MACE-MPA-0 (machine-learned potential) run on W2Si3C5 (P3m1) finished: volume per atom = 11 Å³ per atom
PBEsol run on NiSc3Si3 (C2/m), -3% isotropic strain within the (001) plane finished: mean density of states in a window of roughly ±0.4 eV centred on EF = 0.585 states/eV per atom, strain energy = 24.44 meV atom⁻¹, mean in-plane normal stress in the tension-positive convention = -8.216 GPa
PBEsol run on rock-salt RbI, at 1.5 gigapascals finished: volume per atom = 44 Å³ per atom; vs lab value: RbI (Fm-3m) at ambient pressure: volume = 49.47 Å³/atom (diffraction)
PBE+D3(BJ) run on NbHf2TaGe4 (Pmmm), -1.2% isotropic strain within the (001) plane finished: volume per atom = 17 Å³ per atom
PBEsol run on Al6Ti2Ta (C222), at 20 gigapascals (remark: doubtful: the average over energy may be far from the value at the Fermi level itself, and can even change the other way) finished: mean density of states in a window of roughly ±0.2 eV centred on EF = 1.030 states/eV per atom
PBEsol run on γ-CuTi (P4/nmm), at 3 gigapascals finished: volume per atom = 14 Å³ per atom; vs lab value: CuTi (P4/nmm) at ambient pressure: volume = 14.22 Å³/atom (diffraction)
LDA run on Ge2SeTe, isolated sheet, +2% equibiaxial in-plane strain finished: electron band mass = 0.16 mₑ
GFN1-xTB (tight binding) run on Mo3WS6Se2 (Pm), uniaxial [010] strain of +1%, laterally clamped (remark: doubtful: it relaxed to a cell whose proportions differ from the given one's by over 8%) finished: directional harmonic mean hole mass ⟨1/mh*⟩⁻¹ = 0.956 mₑ, strain energy = 0.866 meV atom⁻¹, uniaxial stress (tension positive) = 1.516 GPa
PET-OMat-S (machine-learned potential) run on Al3CuCo2 (C2/m), -2.4% isotropic strain within the (001) plane finished: volume per atom = 12 Å³ per atom
LAK run on ZnMgSe2 (P-4m2), +0.5% isotropic strain within the (100) plane finished: electron band mass = 0.19 mₑ
PW91 run on LiInTe2 (P3m1), +2.25% biaxial strain in the (0001) plane, other dimensions held finished: minimum optical phonon frequency ω_min at the Γ point (imaginary modes negative) = 31.83 1/cm
PBE run on GaP (R-3m) finished: unit-cell parameter a = 3.883 Å, unit-cell parameter c = 19.30 Å, theoretical density = 3.982 g/cm^3, mean distance to the closest neighbouring atom = 2.310 Å, minimum first-shell distance around Ga = 2.403 Å, first-shell Ga bond distance (max.) = 2.487 Å; vs lab value: GaP (cubic -43m, F-43m): density = 4130 kg/m³
PBE run on Al5P2As3 (R3m) finished: volume per atom = 22 Å³ per atom
RPBE run on V2NbSi6 (C222) (remark: doubtful: it includes the strain energy of another functional's geometry) finished: formation enthalpy = -0.4 eV/atom
PBE run on WTaC2 (P4/mmm) finished: mean density of states in a window of roughly ±0.2 eV centred on EF = 0.406 states/eV per atom, mean magnitude of the group velocity on the Fermi surface = 8.293 10⁵ m/s, Hill shear modulus = 203.7 GPa, Young's modulus (Voigt–Reuss–Hill average) = 510.4 GPa, c11 = 598.2 GPa, c12 = 269.6 GPa
PBE run on MgSr2BaGe2O8 (P-3m1), -4.5% isotropic strain within the (0001) plane finished: unit-cell parameter a = 5.428 Å, unit-cell parameter c = 7.316 Å, theoretical density = 5.427 g/cm^3, mean distance to the closest neighbouring atom = 1.943 Å, minimum first-shell distance around Ba = 2.828 Å, first-shell Ba bond distance (max.) = 2.828 Å
LDA run on SnHf2SiO8 (I-4m2), under biaxial strain of +3% in the (001) plane, other dimensions fixed finished: calculated minimum direct band gap = 3.111 eV
PET-OMat-S+D3(BJ) (machine-learned potential) run on Al3Sc2YN6 (Cm) finished: volume per atom = 10 Å³ per atom
GFN1-xTB (tight binding) run on ZrSe2, isolated sheet, εyy = +6%, other strain components zero, y in-plane and ⊥ shortest lattice vector finished: strain energy = 21.79 meV atom⁻¹, 2D uniaxial stress σ (positive in tension) = 2.557 N/m
GW (G₀W₀@PBE) run on diamond cubic Si (Fd-3m) finished: calculated electronic band gap = 1.2 eV; vs lab value: band gap = 1.11 eV (cubic)
PET-OMAD-S (machine-learned potential) run on LiMgSn (P63/mmc) finished: minimum optical phonon frequency ω_min at the Γ point (imaginary modes negative) = 29.69 1/cm
SevenNet-l3i5+D3(BJ) (machine-learned potential) run on SnPt2S6 (P-31m) finished: volume per atom = 20 Å³ per atom
PBEsol run on MoWSe4, isolated sheet, +3% equibiaxial in-plane strain finished: electron band mass = 0.37 mₑ
r2SCAN run on Na2H8AsPO10 (Pm) finished: calculated minimum direct band gap = 5.070 eV